Simulation summary

At the r2SCAN level, dhcp palladium (P63/mmc) shows an atomic volume of 14.9 Å³ per atom. Experiment gives Pd (Fm-3m) a volume of 14.71 Å³/atom (diffraction). According to PBEsol, MgTlBi (F-43m) has an atomic volume of 29.3 Å³ per atom.